Computed values

Formula, Symmetry, lab value, Functional, Remark, Energy of formation [eV per atom]
Ag5InO4, P2/m, -, r²SCAN, -, -0.48
C2Hf3N2Ta, Cmmm, -, PET-OMat-S (machine-learned potential), -, -1.29
Pt2RbSe3, R-3m, -, SCAN, doubtful: it includes the strain energy of another functional's geometry, -0.78
AuCu2Zn, P4/mmm, -, r2SCAN+SOC, -, -0.14
Na2SnSrTe4, I-42m, -, PBEsol, -, -0.83
AlLa2Y, P4mm, -, LDA, doubtful: it relaxed to a cell whose proportions differ from the given one's by over 8%, -0.19
NTi2, R-3m, "NTi2 (P42/mnm): formation enthalpy -397.4 kJ/mol, or -1.373 eV/atom (handbook value quoted as experimental)", PET-OMat-S (machine-learned potential), -, -1.30
BCu3S4, I-42m, -, PBEsol, -, -0.37
MoRuTaTi, P4mm, -, LDA, doubtful: it includes the strain energy of another functional's geometry, -0.40
AlCu2InSe3Te, P1, -, PBEsol, -, -0.43
LuN2Zr, R-3m, -, rev-vdW-DF2, -, -2.08
AlSe, Pnnm, -, mBEEF, -, -0.76
RbHgF, P4/nmm, -, PBEsol, -, -1.68
NaAlH4, Cmcm, NaAlH4 (I41/a): formation enthalpy -115.5 kJ/mol (298 K), PBEsol+SOC, doubtful: it includes the strain energy of another functional's geometry, -0.12
N5Nb3, Cmcm, -, PET-OMat-S (machine-learned potential), -, -0.81
AlGaIn4N4Sb2, P1, -, r²SCAN, -, -0.14
Hg3MgSTe3, Amm2, -, HSE06, -, -0.42
C4TaTi2W, R3m, -, PET-OMAD-S (machine-learned potential), -, -0.65
CuInNiZr, F-43m, -, LDA, -, -0.40
Ni2O6TiZr, R3, -, r²SCAN, -, -2.53
Nb3Si4Ti3, Amm2, -, r²SCAN, -, -0.80
Ag2CdS3SeSn, Pm, -, HSE06, -, -0.39
CaK4Se2SnTe2, Pm, -, PET-OMat-S+D3(BJ) (machine-learned potential), -, -1.02
CoIrO6Y, P312, -, HSE06, not the ground state, -1.65
Mg2V2O7, C2/m, Mg2V2O7 (phase not stated): formation enthalpy -2834.5 kJ/mol (298 K), SCAN, doubtful: it includes the strain energy of another functional's geometry, -2.82
Ti3Co2Ag3, P-62m, -, r2SCAN+rVV10, -, -0.09
Hf3Sn2TiZr2, Fmmm, -, r²SCAN, -, -0.30
Ba3Ge2S8Sr, Pm, -, r2SCAN+D3(BJ)-ATM, doubtful: it includes the strain energy of another functional's geometry, -1.78
HfSSe2TeZr, P1, -, HSE06+D3(BJ), -, -1.47
ordered ZnSe0.25Te0.75, R3m, -, HSE06, -, -0.66
AgMg2Pt, Pmmm, -, r²SCAN, -, -0.56
AlBInSb3, Pmn21, -, PBEsol, -, 0.20